ZrNCl, Br at the Cl position in a sheet, 1 in 8 / PBE (remark: doubtful) / conduction band minimum below the vacuum level 4.86 eV
Al2O3 (11-20) (R-3, #148), 9.6 Å film / PBE0@PBE / conduction band minimum below the vacuum level 2.82 eV [measured: Al2O3 (amorphous): electron affinity 3 eV]
SnPbO2 (P4mm, #99), sheet, 2 layers / LDA (remark: doubtful) / conduction band minimum below the vacuum level 2.14 eV
ordered Hg0.5Zn0.5Se (11-20) (P3m1, #156), 4.2 Å film / PBE+D3(BJ) / conduction band minimum below the vacuum level 3.89 eV
Ta2O5 (010) (Cmmm, #65), 13.0 Å film / PBE / conduction band minimum below the vacuum level 4.62 eV [measured: Ta2O5 (phase not stated): electron affinity 3.2 eV]
2H-WTe2, sheet, 4 layers / optB88-vdW / conduction band minimum below the vacuum level 3.96 eV
NbTaLi2O6 (010) (Amm2, #38), 6.6 Å film / HSE06@PBE / conduction band minimum below the vacuum level 3.05 eV
orthorhombic GeSe, sheet, 1 layer / LDA / conduction band minimum below the vacuum level 3.56 eV [measured: GeSe (Pnma): electron affinity 4.27 eV (ionisation energy less the band gap)]